Calculated properties

rVV10 predicts that CaMn2O4 (Pbcm) has a lattice constant a of 3.209 Å, a lattice constant b of 10.036 Å and a lattice constant c of 9.735 Å. When it is measured, a = 3.158, b = 9.992, c = 9.674 Å (orthorhombic postspinel, 300 K, Pbcm setting, powder XRD, on the paper's own axes).
LAK predicts that Co2TiGa (Fm-3m) has a volume of 13.1 Å³ per atom. Experimentally, Co2TiGa (Fm-3m) has a volume of 12.47 Å³/atom (diffraction).
optB88-vdW gives rhombohedral SrNa$_{2}$GeS$_{4}$ (R3c) a calculated least direct gap of 2.47 eV. As measured, it has a band gap of 3.8 eV (powder, optical absorption edge).
evGW0 predicts that cubic cesium tin chloride (Pm$\bar{3}$m) (on the r2SCAN+rVV10 structure) has a calculated least direct gap of 1.99 eV. As measured, it has a band gap of 2.83 eV (cubic perovskite, powder, 300 K, UV-visible diffuse reflectance).
r2SCAN+D3 gives rock-salt SrO (Fm-3m) an elastic constant C33 of 193 GPa, an elastic constant C44 of 55.3 GPa and an elastic constant C66 of 55.3 GPa. As measured, it has a C44 of 56 GPa (single crystal, single-crystal ultrasonics).
r2SCAN+rVV10 gives rock-salt magnesium sulfide (Fm$\bar{3}$m) a volume of 17.5 Å³ per atom. In the lab, MgS (Fm-3m) shows a volume of 17.61 Å³/atom (diffraction).
RPBE predicts that layered LiCoO2 (R-3m) has a volume of 8.5 Å³ per atom. In experiments on it, the volume is 8.06 Å³/atom (diffraction).
BEEF-vdW gives Ba3Dy2P4S16 (Pbcn) a lattice constant a of 19.504 Å, a lattice constant b of 10.456 Å and a lattice constant c of 12.837 Å. When Ba3Dy2P4S16 (Pbcn) is measured, a = 19.112, b = 10.265, c = 12.602 Å (293 K, diffraction, on the paper's own axes).
DFT (PBEsol) predicts that alpha-sodium molybdate has an electronic permittivity of 2.94.
BLYP predicts that orthorhombic Ga$_{2}$Ru (Fddd) has a volume of 15.3 Å³ per atom.
revTPSS predicts that NaCl-type cerium monosulfide has an isotropic shear modulus of 54.4 GPa, an isotropic Young's modulus of 137 GPa, an isotropic Poisson's ratio of 0.256, an elastic constant C11 of 260 GPa, an elastic constant C12 of 9.7 GPa and an elastic constant C13 of 9.7 GPa.
r2SCAN+rVV10 gives sulvanite copper niobium sulfide (P$\bar{4}$3m) a calculated band gap of 1.80 eV.